{"compound": "ScO2", "space_group": "C2/m", "system": "As substituting for O (next to 4 Sc), 1 in 16", "method": "DFT-PBEsol", "remark": "doubtful", "theoretical widest gap near the Fermi level [eV]": 1.205}
{"compound": "ordered Mg0.5Zn0.5S0.25Te0.75", "space_group": "Pm, no. 6", "system": "neutral Te vacancy defect (site 2 of 3), 32-atom host supercell", "method": "r2SCAN+D3(BJ)-ATM", "theoretical widest gap near the Fermi level [eV]": 1.960, "theoretical gap between filled and empty levels [eV]": 1.960}
{"compound": "ordered Cd0.125Zn0.875S0.75Te0.25", "space_group": "Cm, no. 8", "system": "Sb substitutional on Te (next to 1 Cd and 3 Zn), 1 out of 4", "method": "hybrid DFT (HSE06)", "theoretical widest gap near the Fermi level [eV]": 0.860, "theoretical gap between filled and empty levels [eV]": 0.000}
{"compound": "Sr2ZnAsBi", "space_group": "P-1, no. 2", "system": "Cs substitutional on Sr (3-fold site), 1 out of 12", "method": "DFT (r2SCAN)", "theoretical widest gap near the Fermi level [eV]": 0.442, "theoretical gap between filled and empty levels [eV]": 0.000}
{"compound": "Na3PoF", "space_group": "Pm-3m, no. 221", "system": "neutral Na vacancy defect, 40-atom host supercell", "method": "TASK", "theoretical widest gap near the Fermi level [eV]": 4.190, "theoretical gap between filled and empty levels [eV]": 0.000}
{"compound": "ZrPtSSe3", "system": "nanosheet", "method": "HISS+SOC", "theoretical widest gap near the Fermi level [eV]": 1.518, "theoretical gap between filled and empty levels [eV]": 1.518}
{"compound": "Ca5MgS6", "space_group": "C2/m, no. 12", "system": "In substitutional on Ca (site 1 of 3), 5% In substitution", "method": "hybrid DFT (HSE06)", "theoretical widest gap near the Fermi level [eV]": 1.895, "theoretical gap between filled and empty levels [eV]": 0.858, "net spin moment of the cell [μB]": 1, "largest spin moment on one atom [μB]": 0.376}
{"compound": "orthorhombic perovskite CaTiO3", "system": "Bi substitutional on Ca, 12.5% Bi substitution", "method": "M08-SO", "theoretical widest gap near the Fermi level [eV]": 4.829, "theoretical gap between filled and empty levels [eV]": 0.000, "experimental value": "undoped CaTiO3 (Pnma): band gap = 3.4 eV (single crystal)"}
{"compound": "scheelite-type LuVO4", "system": "Ti substitutional on Lu, 1 out of 4", "method": "r2SCAN+D3(BJ)", "theoretical widest gap near the Fermi level [eV]": 2.002, "theoretical gap between filled and empty levels [eV]": 0.101, "experimental value": "undoped LuVO4 (I41/amd): band gap = 3.79 eV (normal-incidence reflectance maximum)"}
{"compound": "GeSb2Te4", "space_group": "R3m", "system": "Ti substituting for Sb (site 1 of 2), 1 in 8", "method": "hybrid DFT (HSE06)", "theoretical widest gap near the Fermi level [eV]": 0.281, "theoretical gap between filled and empty levels [eV]": 0.281, "net spin moment of the cell [μB]": 1, "largest spin moment on one atom [μB]": 0.983}
{"compound": "Cs4SSe", "space_group": "R-3m", "system": "neutral S vacancy, 24-atom cell", "method": "DFT (r2SCAN)", "theoretical widest gap near the Fermi level [eV]": 1.622}
{"compound": "ordered Mg0.25Cd0.25Zn0.5Te", "space_group": "P3m1, no. 156", "system": "Bi substitutional on Te (next to 4 Zn), 1 out of 16", "method": "DFT (r2SCAN)", "remark": "doubtful: the moment doesn't fit the electron count, so bands are partly filled on this k-mesh", "theoretical widest gap near the Fermi level [eV]": 1.138, "theoretical gap between filled and empty levels [eV]": 0.000}